{"formula": "Ga2AlAs3", "sg": "P3m1", "case": "(11-20)-oriented surface, d_slab = 10.0 Å", "xc": "WC", "ionization energy [eV]": 5.00}
{"formula": "WSSe", "sg": "P-3m1", "case": "free-standing 2D crystal, 1L nanosheet", "xc": "DFT (LDA)", "remark": "doubtful", "ionization energy [eV]": 5.32}
{"formula": "HfPtSi", "sg": "F-43m", "case": "(110)-oriented surface, d_slab = 8.6 Å", "xc": "PW91", "ionization energy [eV]": 3.79}
{"formula": "orthorhombic germanium monoselenide", "case": "free-standing 2D crystal, 2 layers thick", "experimental value": "GeSe (orthorhombic (GeS-type, Pnma)): ionisation energy 5.47 eV (photoemission)", "xc": "hybrid DFT (HSE06)", "ionization energy [eV]": 4.85}
{"formula": "ScInGa2O6", "sg": "P-3m1", "case": "(10-10)-oriented surface, d_slab = 11.5 Å", "xc": "DFT (PBEsol)", "ionization energy [eV]": 6.43}
{"formula": "Ge2CO2", "sg": "I-4m2", "case": "free-standing 2D crystal, 3 layers thick", "xc": "SCAN", "ionization energy [eV]": 7.77}
{"formula": "chalcopyrite cadmium germanium diarsenide", "case": "(110)-oriented surface, d_slab = 8.6 Å", "xc": "DFT (PBE)", "ionization energy [eV]": 4.97}
{"formula": "CsI3 (caesium triiodide)", "sg": "Pnma", "case": "(001)-oriented surface, d_slab = 10.1 Å", "xc": "r²SCAN+rVV10", "ionization energy [eV]": 6.16}
{"formula": "AlNO4", "sg": "I-4", "case": "(100) surface, 9.2 Å film", "xc": "PBE0@PBE", "ionization energy [eV]": 9.18}
{"formula": "YBiI6", "sg": "R3", "case": "free-standing 2D crystal, 2 layers thick", "xc": "HSE06@PBE", "ionization energy [eV]": 7.05}
{"formula": "Ga2SeS", "sg": "P-3m1", "case": "free-standing 2D crystal, 2 layers thick", "xc": "HSE06@PBE", "ionization energy [eV]": 6.24}
{"formula": "Ga3Al2As2Sb3", "sg": "Cm", "case": "(010)-oriented surface, d_slab = 6.3 Å", "xc": "DFT (PBEsol)", "ionization energy [eV]": 4.92}
{"formula": "CdHgTe2", "sg": "R3m", "case": "(11-20) surface, 7.0 Å film", "xc": "DFT (r2SCAN)", "ionization energy [eV]": 5.28}
{"formula": "h-magnesia", "case": "(10-10)-oriented surface, d_slab = 9.1 Å", "experimental value": "MgO (Fm-3m): ionisation energy 6.7 eV (MIES)", "xc": "RPBE", "ionization energy [eV]": 5.08}
{"formula": "MgZnO2", "sg": "R-3m", "case": "(10-10) surface, 5.2 Å film", "xc": "DFT (PBE)", "ionization energy [eV]": 4.10}
{"formula": "WMo2S6", "sg": "Cm", "case": "free-standing 2D crystal, 1L nanosheet", "xc": "DFT (LDA)", "ionization energy [eV]": 6.14}